First-principles data

Pt2 Sc1 Zn3 in P6/mmm, +1% biaxial strain parallel to (0001), zero out-of-plane strain by DFT-HSE06 (remark: without LO-TO splitting) -> top zone-centre optical mode 280 1/cm
Al2 Ir2 Ni1 Zn1 Zr3 in Amm2 by MACE-MPA-0 (machine-learned potential) (remark: without LO-TO splitting) -> top zone-centre optical mode 278 1/cm
Cd2Zn3Te5 in I-4m2, +2.4% shear strain between [100] and [001] by DFT-HSE06 (remark: without LO-TO splitting) -> top zone-centre optical mode 191 1/cm
AuCrO2 in R-3m, on the lattice of AuNiO2 by SevenNet-0 (machine-learned potential) (remark: without LO-TO splitting) -> top zone-centre optical mode 663 1/cm
NbAl in Fd-3m, on the lattice of WAl by DFT-r2SCAN (remark: without LO-TO splitting) -> top zone-centre optical mode 369 1/cm
Hg4 S1 Se2 Te1 in P$\bar{4}$m2, same cell size and shape as Cd$_4$SSe$_2$Te by PET-OMat-S (machine-learned potential) (remark: without LO-TO splitting) -> top zone-centre optical mode 211 1/cm
Al1 Rh2 Ta1 in P4/mmm by PET-OMat-S (machine-learned potential) (remark: without LO-TO splitting) -> top zone-centre optical mode 331 1/cm
As1 Hg2 P2 Pb2 Sb1 in C2 by PET-MAD-S 1.6 (machine-learned potential) (remark: without LO-TO splitting) -> top zone-centre optical mode 270 1/cm
hexagonal diamond silicon, sheared by +4.5% between the [1$\bar{1}$00] and [0001] axes by PET-MAD-S 1.6 (machine-learned potential) (remark: without LO-TO splitting) -> top zone-centre optical mode 508 1/cm; vs experiment: unstrained Si (4-layer polytype, P63/mmc): highest zone-centre phonon = 516 cm⁻¹ (powder, Raman at room temperature)
Ag1 Se1 Tl1 in Pnma by DFT-PBEsol (remark: without LO-TO splitting) -> top zone-centre optical mode 161 1/cm
Al6 Mo1 Ti4 W1 in C2/m, +1.6% axial strain along [010] at fixed cross-section by DFT-PBEsol (remark: without LO-TO splitting) -> top zone-centre optical mode 360 1/cm
In3 Sn2 in P$\bar{3}$m1 by DFT-PBEsol (remark: without LO-TO splitting) -> top zone-centre optical mode 118 1/cm
Ba1 N2 Si1 in I$\bar{4}$2d by PBEsol+U (remark: without LO-TO splitting) -> top zone-centre optical mode 967 1/cm
LN-type zinc metatitanate, +1.6% strain applied along the [1$\bar{1}$00] axis by DFT-r2SCAN (remark: without LO-TO splitting) -> top zone-centre optical mode 778 1/cm
F6 Ge4 S1 in R3, pressure: 6 GPa by rVV10 (remark: doubtful: it relaxed to a cell whose proportions differ from the given one's by over 8%; without LO-TO splitting) -> top zone-centre optical mode 421 1/cm
Nb4CN in C2/m by PET-OMat-S (machine-learned potential) (remark: without LO-TO splitting) -> top zone-centre optical mode 627 1/cm